{"formula": "MgSn2Se3", "sg": "P-3m1", "xc": "DFT-HSE06", "remark": "doubtful", "calculated smallest direct gap [eV]": 0.237}
{"formula": "beryllium mercury sulfide BeHg3S4", "sg": "I-42m, tetragonal", "xc": "evGW0@r2SCAN", "calculated smallest direct gap [eV]": 1.376}
{"formula": "calcium lanthanum bismuth oxide Ca2LaBiO6", "sg": "R-3, rhombohedral", "xc": "DFT-r2SCAN", "calculated smallest direct gap [eV]": 3.148}
{"formula": "As2Se3", "sg": "P-3m1, trigonal", "xc": "HSE06+D3", "calculated smallest direct gap [eV]": 1.026, "measured": "As2Se3 (phase not stated): smallest direct gap 2.0 eV (single crystal, 300 K, optical absorption)"}
{"formula": "Ba2NF", "sg": "R-3m, rhombohedral", "case": "at 2 GPa", "xc": "DD-RSH-CAM", "calculated smallest direct gap [eV]": 2.509}
{"formula": "Ba4SbICl4", "sg": "Cm, monoclinic", "case": "+1.5% uniaxial deformation along [010], cell otherwise fixed", "xc": "TPSSh", "calculated smallest direct gap [eV]": 2.391}
{"formula": "trigonal Cs3Bi2Cl9", "sg": "P-3m1, trigonal", "xc": "WC", "calculated smallest direct gap [eV]": 3.091, "measured": "Cs3Bi2Cl9 (Pnma): smallest direct gap 4.42 eV (295 K, continuum onset)"}
{"formula": "GaBAs2", "sg": "R3m, rhombohedral", "case": "-0.5% isotropic strain within the (10-10) plane", "xc": "SOGGA11-X", "calculated smallest direct gap [eV]": 2.744}